DFT results

monoclinic MgSnGe2N4 (Cm), at 10 GPa | DFT (LDA) | electron effective mass 0.54 electron masses
HfZr3N4 (Cmmm) | vdW-DF-cx | density of states within about 0.2 eV of the Fermi level 0.341 states/eV per atom
trigonal Ge2SbScTe5 (P3m1) | rev-vdW-DF2 | density 6.016 g/cm³ | mean distance to the nearest neighbour 2.932 Å | lattice constant a 4.215 Å | lattice constant c 17.04 Å | mean distance from the Sc site to its 6 nearest neighbours 2.951 Å
In5Bi3 (I4/mcm) | DFT-PBE | lattice constant a 8.426 Å | density 8.428 g/cm³ | mean distance to the nearest neighbour 3.266 Å | shortest distance from In to its first shell of neighbours 3.212 Å | longest distance from In to its first shell of neighbours 3.911 Å; vs measured: a = 8.544, c = 12.68 Å (tetragonal)
tetragonal CdSnO2 (I4mm), on the lattice of MgSnO2 | PBE+D3(BJ) | lowest optical phonon at the zone centre (negative if imaginary) 120.7 cm⁻¹
triclinic ScAlGa6O12 (P1), -0.75% biaxial strain in the (001) plane | DFT-PBE | volume 11.0 Å³ per atom
monoclinic Sn2GeSiO8 (P2/m), +4.5% biaxial strain in the (001) plane, other dimensions held | DFT-PBEsol | hole mass (harmonic mean over directions) 3.402 m_e | energy relative to the unstrained cell 61.32 meV/atom | mean in-plane stress, positive in tension 19.52 GPa
cubic Rb2KVF6 (Fm-3m), -2.4% uniaxial strain along [111] | DFT-PBEsol | density of states within about 0.2 eV of the Fermi level 0.753 states/eV per atom | spin polarisation near the Fermi level 100 % | largest spin moment on one atom 1.841 μB | energy relative to the unstrained cell 0.914 meV/atom | uniaxial stress, positive in tension -0.666 GPa
rhombohedral Pd3Cu3Sn2 (R-3m) | LAK | density of states within about 0.2 eV of the Fermi level 0.283 states/eV per atom
cubic Cu3Ti4O12 (Im-3) | DFT-r2SCAN | density of states within about 0.4 eV of the Fermi level 0.303 states/eV per atom
BaPbZr2O6 (I-42m) | DFT-PBEsol | hole mass (harmonic mean over directions) 1.153 m_e
monoclinic Ga4B3P7 (Cm), +1.5% uniaxial strain along [001] | DFT-PBE | hole mass (harmonic mean over directions) 0.273 m_e | energy relative to the unstrained cell 2.465 meV/atom | uniaxial stress, positive in tension 3.224 GPa
monoclinic Cr3Fe3GaBi (Pm), -4.5% uniaxial strain along [100], other dimensions held | DFT-PBEsol | density of states within about 0.2 eV of the Fermi level 0.897 states/eV per atom | spin polarisation near the Fermi level 11.93 % | largest spin moment on one atom 1.829 μB | uniaxial stress, positive in tension -12.65 GPa
tetragonal Ni3PdIn2 (I4mm) | SevenNet-0 (machine-learned potential) | lowest optical phonon at the zone centre (negative if imaginary) 58.40 cm⁻¹
GeSb2Te4 (GST-124), nanosheet, +1% biaxial strain in its plane | DFT-HSE06 (remark: doubtful) | ionization energy 4.79 eV
PbCl2 (lead dichloride), nanosheet | WC | lowest optical phonon at the zone centre (negative if imaginary) 87.71 cm⁻¹
calcite-type InBO3 (R-3c) | DFT-PBEsol | electron effective mass 0.44 electron masses
HfZr3CN3 (Amm2), -3.6% uniaxial strain along [001], other dimensions held | DFT-r2SCAN | density of states within about 0.2 eV of the Fermi level 0.249 states/eV per atom | energy relative to the unstrained cell 31.61 meV/atom | uniaxial stress, positive in tension -24.84 GPa
Ti (P6/mmm), at 8 GPa | DFT-r2SCAN (remark: doubtful: the average over energy may be far from the value at the Fermi level itself, and can even change the other way) | density of states within about 0.2 eV of the Fermi level 0.792 states/eV per atom
zinc-blende ZnS (F-43m), +2.25% shear strain between [001] and [110] | Stillinger-Weber (force field) (remark: without LO-TO splitting) | highest zone-center phonon 475 cm⁻¹; vs measured: unstrained ZnS (F-43m): highest zone-centre phonon 278 cm⁻¹ (at 16 K, by Raman scattering)
monoclinic Li2CdSiO4 (C2/m), +2.4% biaxial strain in the (001) plane | DFT-PBEsol (remark: doubtful) | hole mass (harmonic mean over directions) 1.329 m_e
monoclinic Pb2P2S7 (C2), +0.5% uniaxial strain along [001] | DFT-PBEsol | calculated smallest direct gap 1.868 eV
tetragonal TiCo2Ni (P4/mmm), +1.6% biaxial strain in the (100) plane | DFT (LDA) | magnetic moment 0.37 μB per atom
trigonal Al5BSb6 (P3m1) | DFT-r2SCAN | formation energy -0.04 eV per atom